Calculated properties

Experiment gives Co0.75Mn0.25 (alloy, Fm-3m) a saturation moment per atom of 0.5 μB (magnetisation). When MnCo3 (P63/mmc) is calculated with r2SCAN meta-GGA, the magnetic moment is 2.23 μB/atom. When Mn2CoMg (F-43m) is calculated with DFT-LDA (remark: doubtful), the magnetic moment is 0.27 μB/atom. When unstrained Fe2CoSi (inverse Heusler Xa (Hg2CuTi type), F-43m) is measured, the saturation moment per atom is 1.248 μB. When inverse Heusler Fe2CoSi (F-43m) (+3% biaxial strain parallel to (001)) is calculated with GAM, the magnetic moment is 1.50 μB/atom. When CrAg2 (Cmcm) (constrained to the CrPt2 lattice) is calculated with DFT (PBEsol), the magnetic moment is 1.23 μB/atom. In the lab, unstrained CuAs2O4 (tetragonal trippkeite (schafarzikite type), P42/mbc) shows a saturation moment per atom of 0.15 μB (1.85 K, SQUID magnetization). When trippkeite CuAs2O4 (+1.5% biaxial strain parallel to (110)) is calculated with r2SCAN meta-GGA, the magnetic moment is 0.14 μB/atom. When WCo7 (Fm-3m) (-1% biaxial strain parallel to (001)) is calculated with DFT (PBEsol), the magnetic moment is 0.95 μB/atom. We ran optPBE-vdW on CoFeBi2O8 (Cmmm) (+1.5% biaxial strain parallel to (100)) (remark: doubtful: the result may owe much to the strain of another method's geometry) and found that its magnetic moment is 0.35 μB/atom. When V3Fe4 (I4/mmm) (+1% biaxial strain parallel to (001)) is calculated with DFT (PBEsol) (remark: doubtful), the magnetic moment is 0.88 μB/atom. We ran DFT (PBEsol) on CoAg4Al3 (Pm) (constrained to the CoAg4Cu3 lattice) and found that its magnetic moment is 0.00 μB/atom. When NiCo6Ge (P-6m2) ((0001) biaxial strain, ε∥ = +1.5%, ε⊥ = 0) is calculated with DFT (PBEsol), the magnetic moment is 1.18 μB/atom. When CoCu3 (Cmcm) (spiral order, spins rotating in 90° steps) is calculated with HSE06 hybrid DFT, the magnetic moment is 0.00 μB/atom. We ran r2SCAN meta-GGA on La3V2O7 (I4/mmm) (remark: not the ground state) and found that its magnetic moment is 0.40 μB/atom. We ran DFT (PBEsol) on PbVNO2 (P4/mmm) (constrained to the PbTaNO2 lattice) and found that its magnetic moment is 0.00 μB/atom. We ran DFT-LDA on Ni9InSn2 (P-6m2) and found that its magnetic moment is 0.28 μB/atom. When Ba2PtNiSb2 (P-6m2) is calculated with WC, the magnetic moment is 0.00 μB/atom. When MnPb4 (Fmmm) is calculated with r2SCAN meta-GGA (remark: not the ground state), the magnetic moment is 0.00 μB/atom.